LaCoPO (P4/nmm): theory against experiment

Band gap. Measurements give 0 eV (metallic, no gap). Calculations give 0.00 eV with DFT-r2SCAN, 0.00 eV with DFT-HSE06, 0.00 eV with MS0, 0.00 eV with DFT-PBEsol, 0.00 eV with HSE12s, 0.00 eV with DFT (LDA), 0.00 eV with PBEsol+DMFT and 0.00 eV with vdW-DF-C09.

Lattice constant a. In the lab it is 3.968 Å (295 K, powder XRD), 3.968 Å (powder XRD) and 3.966 Å (295 K, powder XRD). Calculations give 3.896 Å with DFT-PBEsol.

Resistivity at 300 K. Measurements give 250 μΩ cm (polycrystal, 60% dense, 300 K, four-probe). Calculations give 28 μΩ cm with DFT-PBEsol.

Net moment. In the lab it is 0.075 μB (saturation moment per atom, 1111-type tetragonal, powder, 5 K, SQUID dc magnetization), 0.0825 μB/atom (at 2 K, from Arrott plots of the magnetisation, on a powder) and 0.07375 μB (saturation moment per atom, layered RMXO-type oxide, powder, dc magnetization). Calculations give 0.157 μB/atom with DFT-HSE06, 0.132 μB/atom with vdW-DF-C09, 0.135 μB/atom with MS0, 0.137 μB/atom with DFT-PBEsol, 0.127 μB/atom with DFT (LDA), 0.17 μB/atom with HSE12s and 0.145 μB/atom with DFT-r2SCAN.

Lattice constant c. Measurements give 8.368 Å (295 K, powder XRD), 8.365 Å (295 K, powder XRD), 8.379 Å (powder) and 8.378 Å (powder XRD). Calculations give 8.336 Å with DFT-PBEsol.